First-principles data

[GGA-PBE] In6PAs3Sb2 (space group P3m1, #156), neutral missing In atom (VIn) (site 5 of 6), periodic cell with 36 atoms: average nearest-neighbor outward relaxation at the defect site = -0.345 Å, largest displacement magnitude among host-lattice atoms = 0.695 Å
[PBE+D3(BJ)] CuO (copper(II) oxide) (space group P42/mmc, #131), (101) facet, 7.6 Å thick film: electronic density of states near the Fermi level (within about 0.2 eV) = 0.696 states/eV per atom
[DFT-LDA] NiCoSi4(110) slab (space group I41/amd, #141), 5.7 Å thick film: specific surface energy = 1.99 J m-2
[MACE-MPA-0 (machine-learned potential)] BaTiO3 (barium titanium oxide) (space group Amm2, #38), neutral O self-interstitial (O_i), 30-atom supercell, elemental reference states: energy of formation = 1.45 eV
[HSE06@PBE] cubic strontium stannate: theoretical maximum bandgap in the neighbourhood of the Fermi energy = 2.703 eV, theoretical gap between the highest occupied and lowest unoccupied levels = 2.703 eV; vs measured: SrSnO3 (Pnma): optical gap = 3.88 eV (298 K, direct allowed transition, undoped, UV-visible absorption)
[GGA-PBE] layered lithium cobaltate (space group R-3m, #166): mean atomic volume = 8.2 Å^3/atom; vs measured: volume = 8.06 Å³/atom (diffraction)
[rev-vdW-DF2] ZrN (space group P63/mmc), neutral Zr vacancy, under +1.5% of biaxial strain in the (0001) plane, 36-atom cell: electronic density of states near the Fermi level (within about 0.4 eV) = 0.270 states/eV per atom
[DFT-LDA] GeSb2Te4 (GST124), 2D form: electron affinity (EA) = 4.27 eV